Computed values

TiSb2 (space group P4/nmm, tetragonal) / DFT (r2SCAN) / resistivity at 300 K: 56.9 μΩ cm
Ga4InMgS8 (space group F-43m, cubic) / MACE-MPA-0 (machine-learned potential) / lowest optical phonon at the zone centre (negative if imaginary): 58.98 cm⁻¹
ordered AlSi0.5Ge0.5Te3 (space group Cm, monoclinic) / rVV10 / volume: 30.5 Å³/atom
Al4NiAg3 (space group P4/mmm, tetragonal) / hybrid DFT (HSE06) / volume: 15.4 Å³/atom
AuLa2LiO2S2 (space group P-4m2, tetragonal) / DFT (r2SCAN) / volume: 18.1 Å³/atom
Zn2RhScLa2 (space group I4/mmm, tetragonal) / r²SCAN+D3(BJ) / volume: 22.2 Å³/atom
FeB (space group P-6m2), +2.25% biaxial strain in the (11-20) plane / DFT (r2SCAN) / volume: 8.3 Å³/atom [measured: unstrained FeB (Pnma): volume 8.23 Å³/atom (300 K, diffraction)]
Cd4MgTe5 (space group R-3m) / PET-OMAD-S (machine-learned potential) / shear modulus (Hill average): 22.65 GPa / Young's modulus (Hill average): 59.10 GPa / elastic constant C11: 79.39 GPa / elastic constant C12: 32.14 GPa / elastic constant C13: 39.85 GPa / elastic constant C33: 71.04 GPa
Sn3ZrS6Se2 (space group R-3m, rhombohedral), at the lattice parameters of TiSn3S6Se2 / BLYP / calculated smallest direct gap: 0.392 eV
SrAs2SeS3 (space group P1, triclinic) / MS-PBEl (remark: doubtful) / hole mass (harmonic mean over directions): 1.821 m_e
RhYLiAs (space group F-43m, cubic) / PET-MAD-S 1.6 (machine-learned potential) / bulk modulus: 102 GPa
Ir7Nb (space group Fm-3m, cubic) / rev-vdW-DF2 (remark: doubtful: it includes the strain energy of another functional's geometry) / formation energy: -0.25 eV/atom